Compound	Space group	System	Functional	Result	experiment
Co₅W	P6̄2m	-	HSE06	density of states N(E) averaged over approximately E_F ± 0.2 eV 0.304 states/eV per atom; spin polarisation near the Fermi level -9.40 %; largest atomic spin magnetic moment 2.031 μ_B	-
orthorhombic plumbous oxide	-	-	rVV10	cell volume per atom 20.0 Å3/atom	volume 19.22 Å³/atom (diffraction)
CdZnGe₂Bi₄	I4̄	-1.5% equibiaxial strain in (001)	rMS-RPBEl	density of states N(E) averaged over approximately E_F ± 0.2 eV 0.130 states/eV per atom	-
ZnLaSi	P6₃/mmc	-	PBEsol	cell volume per atom 21.7 Å3/atom	-